Simulation summary

Crystal  Symmetry  measured  Theory  Cell volume per atom [Å^3/atom]
Mg2CoH6  P4_2/mnm  -  DFT-r2SCAN  8.4
Y8AuP3S4  R-3m  -  DFT-r2SCAN  22.4
TiSe5  Fmm2  -  r2SCAN+D4  25.4
BaCd4S5  P-4m2  -  r2SCAN+rVV10  25.5
VSi2  Fddd  VSi2 (P6422): volume 12.82 Å³/atom (diffraction)  DFT-PBEsol  12.4
BaZnBe2(BO3)2F2  P-3  -  DFT-HSE06  10.2
CsDySb2Te5  Pnma  -  r2SCAN+rVV10  37.3
Ge5Se6  C2/m  -  DFT-r2SCAN  22.8
Y3Sc2Al3O12  Ia-3d  volume 11.55 Å³/atom (diffraction)  DFT-r2SCAN  11.7
V6SiAs  Pm-3  -  DFT-r2SCAN  12.9
Ra2HfO4  I4/mmm  -  DFT-r2SCAN  17.7
TiNb2S9  P2_1/m  -  vdW-DF-cx  17.6
Sc3Zr5N  P3m1  -  DFT-r2SCAN  21.5
BaMg4SnSb2  R-3m  -  DFT-HSE06  29.9
MgZrTe2I2  P-3m1  -  r2SCAN+D4  33.5
BaHg3Ti4O12  Im-3  -  r2SCANh  11.6